According to DFT (PBEsol), Ca<sub>4</sub>Pt<sub>2</sub>FeNiN<sub>2</sub> (space group I4/mmm) ((001) in-plane biaxial strain of +0.8%) has a lowest optical-branch frequency at the BZ center (negative for an imaginary mode) of 30.12 1/cm.

According to HISS, monteponite (CdO) (remark: without LO-TO splitting) has a highest Γ-point phonon frequency of 259 1/cm. In the lab, CdO (Fm-3m) shows a highest zone-centre phonon of 262 cm⁻¹ (rocksalt, infrared measurements).

According to WC, HfRu<sub>2</sub>Si (space group Fm-3m) has a calculated lowest direct band-gap energy E<sub>dir</sub> of 0.272 eV.

At the DFT-LDA level, Ti<sub>4</sub>Ta<sub>4</sub>SeS<sub>3</sub> (space group I4mm) (remark: doubtful: it includes the strain energy of another functional's geometry) shows a mixing enthalpy with respect to P4/nmm TiTaSe and P4/nmm TiTaS of 4.021 meV/atom.

At the DFT (PBEsol) level, YAg2Zn2 (space group I4/mmm) (remark: without LO-TO splitting) shows a highest Γ-point phonon frequency of 240 1/cm.

At the WC level, ZrIrCoAl (space group F-43m) (+2.4% biaxial strain in the (001) plane, other dimensions held) shows a density of states N(E) averaged over approximately E<sub>F</sub> ± 0.2 eV of 0.340 states/eV per atom, a mean magnitude of the group velocity on the Fermi surface of 3.908 10⁵ m/s, a near-E<sub>F</sub> spin polarization of 85.08 % and a maximum atom-resolved spin moment of 1.015 μB.

At the r²SCAN+rVV10 level, ZrTaSi<sub>2</sub> (space group Pmc2<sub>1</sub>) shows a volume per atom of 16.2 A^3/atom.

According to SG4, Ti<sub>3</sub>MoCu<sub>2</sub> (space group P4/mmm) has a volume per atom of 14.6 A^3/atom.

At the PET-OMat-S (machine-learned potential) level, Mg<sub>3</sub>Hg<sub>5</sub>S<sub>6</sub>Se<sub>2</sub> (space group P3m1) shows an E<sub>f</sub> of -0.58 eV per atom.

According to DFT-LDA, ZrAgGa (space group I4mm) has an E<sub>f</sub> of -0.34 eV per atom.

According to MACE-MPA-0 (machine-learned potential), BeHg<sub>2</sub>ZnTe<sub>4</sub> (space group Pmm2) has a lowest optical-branch frequency at the BZ center (negative for an imaginary mode) of 27.22 1/cm.

At the r²SCAN-L level, Hf<sub>2</sub>AlC (space group R3m) (remark: doubtful: it includes the strain energy of another functional's geometry) shows an E<sub>f</sub> of -0.74 eV per atom.

According to vdW-DF3-opt1, Zr5TaSi4 (space group P4/m) has a volume per atom of 17.9 A^3/atom.

According to PET-OMAD-S (machine-learned potential), In<sub>2</sub>Al<sub>2</sub>AsP<sub>3</sub> (space group P3m1) has a lowest optical-branch frequency at the BZ center (negative for an imaginary mode) of 39.67 1/cm.

At the DFT (PBEsol) level, RuPt (space group P4/mmm) (+6.75% [100]/[001] shear strain) (remark: without LO-TO splitting) shows a highest Γ-point phonon frequency of 235 1/cm.

According to r2SCAN meta-GGA, ZnAlPSe (space group R3m) has a reciprocal of the direction-averaged inverse hole effective mass of 0.334 m_0.